Computed values

## strontium lead oxide (Sr3Pb2O7) (space group Cmcm, No. 63)
r2SCAN meta-GGA results
mean atomic volume: 15.7 A^3/atom

## Ta-Re compound Ta4Re (space group I4/m, No. 87), P = 5 GPa
DFT (PBEsol) results
mean atomic volume: 16.6 A^3/atom

## molybdenum tin selenide (Mo15Sn2Se19) (space group R-3c, No. 167), biaxial ε∥ = -2%, (0001) plane
PET-MAD-S 1.6 (machine-learned potential) results
mean atomic volume: 22.0 A^3/atom

## Zr-Mo compound ZrMo7 (space group P4/mmm, No. 123)
DFT (PBEsol) results
mean atomic volume: 15.8 A^3/atom

## ordered Cd0.5Hg0.5Se0.75S0.25 (space group Pm, No. 6)
r2SCAN meta-GGA results
mean atomic volume: 28.4 A^3/atom

## indium bismuth sulfide (In5BiS9) (space group Cm, No. 8)
r²SCAN+D3(BJ) results
mean atomic volume: 23.2 A^3/atom

## Ni-In-Cu-Bi compound Ni5InCu4Bi2 (space group Cm, No. 8)
MACE-MPA-0 (machine-learned potential) results
mean atomic volume: 14.4 A^3/atom

## Sn3Pb2Si3 (space group P3m1), at 4 GPa
DFT (PBEsol) results
mean atomic volume: 28.0 A^3/atom

## Zr-Fe-Cu compound Zr3Fe2Cu (space group Cmmm, No. 65), biaxial ε∥ = +1%, (001) plane
EAM (force field) results
mean atomic volume: 15.9 A^3/atom

## ZrCo5 (space group F-43m), -1.2% uniaxial strain along [111]
DFT-LDA results
mean atomic volume: 11.6 A^3/atom

## rubidium zinc gold telluride (RbZnAuTe2) (space group Cmme, No. 67), biaxial ε∥ = +1.2%, (010) plane
DFT (PBEsol) results
mean atomic volume: 32.6 A^3/atom

## Sb2S7 (space group P-1, No. 2), biaxial ε∥ = -1%, (001) plane
PET-MAD-S 1.6+D3(BJ) (machine-learned potential) results
mean atomic volume: 25.7 A^3/atom

## Au-Cu-Bi compound Au2CuBi (space group P4/mmm, No. 123)
PET-MAD-S 1.6 (machine-learned potential) results
mean atomic volume: 19.2 A^3/atom

## ordered Ga0.5Al0.5Se0.75S0.25 (space group P3m1, No. 156)
rev-vdW-DF2 results
mean atomic volume: 24.2 A^3/atom

## tantalum sulfide (TaS2) (space group Fmm2, No. 42), relaxed from Cmm2
HSE06+D3(BJ) results
mean atomic volume: 18.4 A^3/atom
measured: TaS2 (P63/mmc): volume 19.18 Å³/atom (diffraction)

## TeSbCl (space group P3m1, No. 156)
rev-vdW-DF2 results
mean atomic volume: 31.0 A^3/atom